{"compound": "ScRhTe", "space_group": "F-43m", "system": "(210) surface", "method": "r2SCAN meta-GGA", "surface formation energy [J/m²]": 1.2}
{"compound": "Sc5Hf3", "space_group": "P-6m2", "system": "(10-10) surface", "method": "r2SCAN meta-GGA", "non-dissociative CH4 adsorption energy with the r2SCAN functional [eV]": -0.21}
{"compound": "KSr4GaAs2Te3", "space_group": "P21/c, monoclinic", "method": "r2SCAN+rVV10", "density [g/cc]": 4.38, "atomization energy per atom [eV per atom]": 3.75}
{"compound": "Ba4Hf2Nb4O13", "space_group": "I4/mmm, tetragonal", "method": "r2SCAN meta-GGA", "formation energy [eV per atom]": -3.1}
{"compound": "NaGdGe38Se8S32", "space_group": "P-1, triclinic", "method": "HSE06 hybrid DFT", "theoretical energy band gap [eV]": 0.7}
{"compound": "Ca2GaPN4", "space_group": "I-4, tetragonal", "method": "HSE06 hybrid DFT", "formation energy [eV per atom]": -0.9}
{"compound": "ZnZrSn5O13", "space_group": "C2/m, monoclinic", "method": "HSE06 hybrid DFT", "formation energy [eV per atom]": -1.9}
{"compound": "Mg5O4(OH)F (0001) surface", "space_group": "P-3m1, trigonal", "system": "against: CdTe", "method": "HSE06, as a correction to r2SCAN+rVV10", "HSE06 ionisation potential (IP) [eV]": 9.92, "depth of the HSE06 conduction band minimum below the vacuum level [eV]": 6.99}
{"compound": "AgW19Te6Se32", "space_group": "R3, rhombohedral", "method": "r2SCAN+rVV10", "density [g/cc]": 8.35, "energy above the lowest-energy combination of other phases [meV atom⁻¹]": 77, "atomization energy per atom [eV per atom]": 5.00, "Fermi-level density of states [per eV per atom]": 0.12}
{"compound": "Sc31As10S30", "space_group": "P-1, triclinic", "method": "r2SCAN+rVV10", "Wulff-shape surface energy Σγ_hkl A_hkl/ΣA_hkl [J/m²]": 0.56, "percentage area of the main crystallographic form in the equilibrium habit [%]": 52, "ECS flatness": 2.61, "degree of elongation of the equilibrium particle shape": 1.07, "Wadell sphericity of the Wulff polyhedron": 0.74, "formation energy of a 5-nanometer particle [eV per atom]": -1.867}
{"compound": "Si2O3S2 (1 1 2) surface", "space_group": "C2/c, monoclinic", "method": "r2SCAN meta-GGA", "surface formation energy [J/m²]": 0.8}
{"compound": "Zr2SnC MAX phase (0001) surface", "method": "r2SCAN meta-GGA", "surface formation energy [J/m²]": 1.9}
{"compound": "wolframite-type ScTaO4", "method": "r2SCAN meta-GGA", "density [g/cc]": 6.89, "energy above the lowest-energy combination of other phases [meV atom⁻¹]": -72, "atomization energy per atom [eV per atom]": 7.35}
{"compound": "powellite (CaMoO4)", "method": "r2SCAN meta-GGA", "bulk modulus B0 [GPa]": 84, "measured": "bulk modulus 83 GPa"}
{"compound": "Mg9PdSi10P20", "space_group": "I-4, tetragonal", "method": "G0W0 with spin-orbit coupling", "theoretical energy band gap [eV]": 1.2}
{"compound": "LuPdSn", "space_group": "F-43m, cubic", "method": "r2SCAN meta-GGA", "cell volume per atom [Å3/atom]": 23}
{"compound": "Cr4O3(AsO4)2", "space_group": "P-1, triclinic", "method": "r2SCAN meta-GGA", "formation energy [eV per atom]": -1.9}
{"compound": "CsTi28B32O8N8", "space_group": "P3m1, trigonal", "method": "r2SCAN+rVV10", "formation energy [eV per atom]": -1.6}
{"compound": "Sn2(BF4)F3", "space_group": "Pnma, orthorhombic", "system": "NSP calculation", "method": "r2SCAN+rVV10", "formation energy [eV per atom]": -2.7}
{"compound": "Ba2BiAlO6", "space_group": "P-3m1, trigonal", "method": "r2SCAN meta-GGA", "net spin moment [Bohr magnetons per atom]": 0.0}
{"compound": "AcSBr", "space_group": "R-3m, rhombohedral", "method": "r2SCAN+rVV10", "density [g/cc]": 5.94, "energy above the lowest-energy combination of other phases [meV atom⁻¹]": 18, "atomization energy per atom [eV per atom]": 5.27}
{"compound": "Cs7K2Ag3As2I6", "space_group": "R-3m", "method": "r2SCAN+rVV10", "density [g/cc]": 4.55, "energy above the lowest-energy combination of other phases [meV atom⁻¹]": 80, "atomization energy per atom [eV per atom]": 2.75}
{"compound": "KMn2(PO4)3", "space_group": "R-3c, rhombohedral", "method": "r2SCAN+U", "formation energy [eV per atom]": -2.3}
{"compound": "PbZn7Al16O32", "space_group": "P-43m, cubic", "method": "r2SCAN meta-GGA", "theoretical energy band gap [eV]": 2.9}
{"compound": "Ti5TaPd8", "space_group": "Pmmm, orthorhombic", "method": "r2SCAN meta-GGA", "density [g/cc]": 9.71, "energy above the lowest-energy combination of other phases [meV atom⁻¹]": 26, "atomization energy per atom [eV per atom]": 5.14, "Fermi-level density of states [per eV per atom]": 0.74}
{"compound": "Ni8Cu3Ga4Sn2Ge2 (0001) surface", "space_group": "R-3m, rhombohedral", "method": "r2SCAN meta-GGA", "meta-GGA (r2SCAN) adsorption energy for *H [eV]": 0.06, "E_ads of CH3 (r2SCAN) [eV]": 0.60, "r2SCAN adsorption energy of H relative to that of CH3 [eV]": -0.54}
{"compound": "monoclinic Cu6Sn5", "method": "r2SCAN meta-GGA", "shear elastic modulus [GPa]": 42, "Young's modulus [GPa]": 110, "measured": "shear modulus 32.68 GPa (293 K, from Young's modulus and Poisson's ratio measured in compression), Young's modulus 94.4 GPa (ultrasonic pulse-echo)"}
{"compound": "AgUVO6", "space_group": "P21/c", "method": "r2SCAN meta-GGA", "bulk modulus B0 [GPa]": 44}
{"compound": "YZn2AuO4", "space_group": "P-3m1, trigonal", "method": "HSE06 hybrid DFT", "theoretical minimum vertical gap between the valence and conduction bands [eV]": 3.58, "theoretical band gap including spin-orbit coupling [eV]": 2.55}
{"compound": "Cr2Ti2O7", "space_group": "P-1, triclinic", "method": "r2SCAN+U", "largest local moment [μ_B]": 2.39, "volume magnetization μ0M [T]": 0.00, "energy advantage of parallel spin alignment over the best alternative arrangement [meV per magnetic atom]": -14}
{"compound": "Li6MgTe4", "space_group": "Cmcm", "method": "HSE06 hybrid DFT", "theoretical energy band gap [eV]": 3.2}
{"compound": "Sr2CaWO6", "space_group": "P21/c, monoclinic", "method": "PBE0", "net spin moment [Bohr magnetons per atom]": 0.0}